Computed values

CoSb<sub>3</sub> skutterudite by PBEsol -> Poisson's ratio (Voigt–Reuss–Hill average) 0.231, aggregate compressional wave velocity V<sub>P</sub> 4.831 km s⁻¹, transverse wave speed c<sub>T</sub> in a polycrystalline solid 2.857 km s⁻¹, θ<sub>D</sub> from elastic constants 332.9 K; vs lab value: Poisson's ratio = 0.22, longitudinal speed of sound = 4.59 km/s (skutterudite, 298 K, 99.5% dense), transverse speed of sound = 2.64 km/s (skutterudite, 298 K, 99.5% dense), Debye temperature = 307 K (skutterudite)
V6CuNi [Pm-3] by PBE -> Poisson's ratio (Voigt–Reuss–Hill average) 0.298, aggregate compressional wave velocity V<sub>P</sub> 6.675 km s⁻¹, transverse wave speed c<sub>T</sub> in a polycrystalline solid 3.581 km s⁻¹, θ<sub>D</sub> from elastic constants 507.5 K